First-principles data

Calculations on N-site O (site 2 of 3) in tetragonal In2Ga3N5 (I-4m2) (1 out of 25) with HSE06 yield a computed widest gap near the Fermi level of 1.334 eV and a computed gap between filled and empty levels of 0.000 eV. When In2Ga3N5 (alloy, P63mc) is measured, the band gap is 2.05 eV (film, optical transmission). With HSE06, we obtain for a neutral I self-interstitial in monoclinic HgTl2SnI4 (C2/m) (cell size N_atoms = 24) (remark: doubtful) a computed widest gap near the Fermi level of 1.128 eV. Calculations on O-site F (3-fold site) in orthorhombic NiZnGeO4 (Cmcm) (4.17% F substitution) with PBEsol+U (remark: not the ground state; doubtful: the moment doesn't fit the electron count, so bands are partly filled on this k-mesh) yield a computed widest gap near the Fermi level of 1.613 eV and a computed gap between filled and empty levels of 0.000 eV. With HSE06, we obtain for Nb-site Ir in monoclinic KNbO3 (Pm) (1 out of 6) (remark: doubtful: the cell isn't fully relaxed) a computed widest gap near the Fermi level of 1.600 eV, a computed gap between filled and empty levels of 1.600 eV, a net spin moment of the cell of 2 μB and a largest spin moment on one atom of 0.878 μB. With HSE06, we obtain for a neutral vacancy on the Hg sublattice in triclinic CdHgZn2Se4 (P1) (cell size N_atoms = 32) (remark: doubtful: the moment doesn't fit the electron count, so bands are partly filled on this k-mesh) a computed widest gap near the Fermi level of 1.114 eV, a computed gap between filled and empty levels of 0.000 eV, a net spin moment of the cell of 1.25 μB and a largest spin moment on one atom of 0.234 μB. With PBEsol, we obtain for a neutral Ag vacancy in Sr2Ag2ZrS5 (C2/m) (30-atom cell) a computed widest gap near the Fermi level of 0.267 eV and a computed gap between filled and empty levels of 0.000 eV. With r2SCAN-L, we obtain for a neutral vacancy on the O sublattice (site 4 of 9) in monoclinic BaPb2Ti3O9 (Pm) (cell size N_atoms = 30) (remark: doubtful: the moment doesn't fit the electron count, so bands are partly filled on this k-mesh) a computed widest gap near the Fermi level of 1.816 eV and a computed gap between filled and empty levels of 0.000 eV. Calculations on Sn-site Al in rhombohedral Pb4SnSe5 (R-3m) (1 out of 4) with HSE06 yield a computed widest gap near the Fermi level of 0.605 eV and a computed gap between filled and empty levels of 0.000 eV. Calculations on orthorhombic WO3 (Pbcn) with B1WC yield a computed widest gap near the Fermi level of 2.759 eV and a computed gap between filled and empty levels of 2.759 eV. When WO3 (P21/c) is measured, the band gap is 2.68 eV (bulk). With GFN1-xTB (tight binding), we obtain for B4P2AsSb (P-4m2) a computed widest gap near the Fermi level of 1.248 eV and a computed gap between filled and empty levels of 1.248 eV. Calculations on a neutral vacancy on the Sr sublattice (site 1 of 4) in triclinic Sr4Zr4O11 (P1) (cell size N_atoms = 38) with r²SCAN yield a computed widest gap near the Fermi level of 1.645 eV and a computed gap between filled and empty levels of 0.622 eV. Calculations on Zr-site Ti in trigonal HfZr2Se6 (P-31m) (1 out of 6) with r2SCAN+D3(BJ) yield a computed widest gap near the Fermi level of 0.533 eV and a computed gap between filled and empty levels of 0.533 eV. With PBEsol, we obtain for Ge-site W (site 1 of 2) in orthorhombic GeSe2 (Fdd2) (1 out of 12) a computed widest gap near the Fermi level of 0.523 eV and a computed gap between filled and empty levels of 0.482 eV. Measurements on undoped GeSe2 (amorphous) find an optical gap of 2.2 eV (optical absorption). Calculations on trigonal Ba3SrNb2O9 (P-3m1) with r²SCAN yield a computed widest gap near the Fermi level of 3.462 eV and a computed gap between filled and empty levels of 3.462 eV. With r²SCAN, we obtain for Te-site P (site 2 of 3) in trigonal Cd5ZnSe3Te3 (P3m1) (1 out of 9) a computed widest gap near the Fermi level of 0.764 eV and a computed gap between filled and empty levels of 0.000 eV. Calculations on a neutral vacancy on the Na sublattice (site 1 of 2) in triclinic NaMoO2 (P-1) (cell size N_atoms = 32) with HSE06 yield a computed widest gap near the Fermi level of 1.430 eV and a computed gap between filled and empty levels of 0.000 eV. With HSE06+D3(BJ), we obtain for a neutral I-on-Pb antisite defect in rhombohedral BaPb2I6 (R-3m) (cell size N_atoms = 36) a computed widest gap near the Fermi level of 0.691 eV, a computed gap between filled and empty levels of 0.662 eV, a net spin moment of the cell of 1 μB and a largest spin moment on one atom of 0.481 μB. With HSEsol, we obtain for monoclinic Ge7Si (Pm) a computed widest gap near the Fermi level of 0.464 eV and a computed gap between filled and empty levels of 0.464 eV. Calculations on Ga-site Zn (site 1 of 2) in monoclinic InGa2Sb3 (Cc) (1 out of 12) with HSE06 yield a computed widest gap near the Fermi level of 0.501 eV and a computed gap between filled and empty levels of 0.000 eV. Calculations on Ti-site Ge in tetragonal Sn2TiO4 (P42/mbc) (1 out of 4) with HSE06 yield a computed widest gap near the Fermi level of 1.935 eV and a computed gap between filled and empty levels of 1.935 eV. Experimentally, undoped Sn2TiO4 (P42/mbc) has a band gap of 1.5 eV (powder, surface photovoltage spectroscopy). With EV93, we obtain for a neutral Se-on-S antisite defect (site 1 of 2) in trigonal Zn6S5Se (P31m) (cell size N_atoms = 36) a computed widest gap near the Fermi level of 2.675 eV and a computed gap between filled and empty levels of 2.675 eV. With r2SCAN+D3(BJ)-ATM, we obtain for monoclinic CsRb3Zn2Sn2 (Pm) a computed widest gap near the Fermi level of 0.695 eV and a computed gap between filled and empty levels of 0.695 eV. Calculations on a neutral In-on-As antisite defect (site 7 of 7) in monoclinic In2Al5As7 (Cm) (cell size N_atoms = 42) with PBEsol yield a computed widest gap near the Fermi level of 0.594 eV and a computed gap between filled and empty levels of 0.000 eV. With HSE06+D3(BJ), we obtain for a neutral vacancy on the Al sublattice (site 3 of 4) in trigonal GaAlTeSe (P3m1) (cell size N_atoms = 48) (remark: doubtful) a computed widest gap near the Fermi level of 0.464 eV and a net spin moment of the cell of 1 μB.